We ran DFT-PBEsol on Ge2 Np1 Rh2 in I4/mmm, tetragonal (+1.5% biaxial strain in the (110) plane) and found that its magnetic moment per atom is 0.84 μ_B/atom. When Mn1 Mo7 in P4/mmm, tetragonal is calculated with DFT (LDA), the magnetic moment per atom is 0.14 μ_B/atom. When Co1 Fe6 Ni7 in P4/mmm, tetragonal is calculated with DFT-PBEsol, the magnetic moment per atom is 1.50 μ_B/atom. We ran DFT-HSE06 on Ag2PuCl6 in C2/m and found that its magnetic moment per atom is 0.44 μ_B/atom. When Co1 Ni1 Ru1 Ta1 in Pmmm, orthorhombic is calculated with SOGGA, the magnetic moment per atom is 0.21 μ_B/atom. When Fe5 Ge1 in P-3m1, trigonal (-1% biaxial strain in the (11-20) plane) is calculated with DFT-r2SCAN, the magnetic moment per atom is 2.02 μ_B/atom. When Cr3Te4 in C2/m is calculated with BEEF-vdW, the magnetic moment per atom is 1.41 μ_B/atom. In experiments on it, the saturation moment per atom is 0.986 μB (monoclinic). We ran mTASK on Ba2 N2 Ni1 in I4/mmm, tetragonal and found that its magnetic moment per atom is 0.40 μ_B/atom. We ran DFT-PBEsol on Ca1 Co2 O3 in Cmmm, orthorhombic and found that its magnetic moment per atom is 0.54 μ_B/atom. When VMo2PtTe8 in P2/m is calculated with optB88-vdW, the magnetic moment per atom is 0.13 μ_B/atom. We ran HSE12s on Co3 Ni5 in P4/mmm, tetragonal (on the lattice of Co3Cu5) and found that its magnetic moment per atom is 1.36 μ_B/atom. When TlNiAlF6 in P312 (+3.6% biaxial strain in the (0001) plane, other dimensions held) is calculated with RS-DDH, the magnetic moment per atom is 0.22 μ_B/atom. We ran DFT-r2SCAN on Cu2 Ni2 Zn1 in R-3m, rhombohedral and found that its magnetic moment per atom is 0.24 μ_B/atom. We ran PBEsol+SOC on VPt3 in P63/mmc (spins ferromagnetic) and found that its magnetic moment per atom is 0.11 μ_B/atom. As measured, VPt3 (Pm-3m) has a saturation moment per atom of 0.025 μB (4.2 K, high-field magnetization to 150 kOe). We ran DFT-PBEsol on Mn3 Zn11 in Immm, orthorhombic (-3% biaxial strain in the (001) plane, other dimensions held) and found that its magnetic moment per atom is 0.54 μ_B/atom. When Co6 Cr1 Sn1 in P4/mmm, tetragonal is calculated with DFT (LDA), the magnetic moment per atom is 0.00 μ_B/atom.